How well do first-principles methods describe CoSO4·H2O (C2/c)?

Volume. Experiment gives 9.82 Å³/atom (diffraction). Calculations give 9.56 Å³/atom with r2SCAN+rVV10, 9.85 Å³/atom with r2SCAN+U, 9.63 Å³/atom with r2SCAN+U+rVV10, 10.26 Å³/atom with DFT (PBE) and 9.78 Å³/atom with DFT (r2SCAN).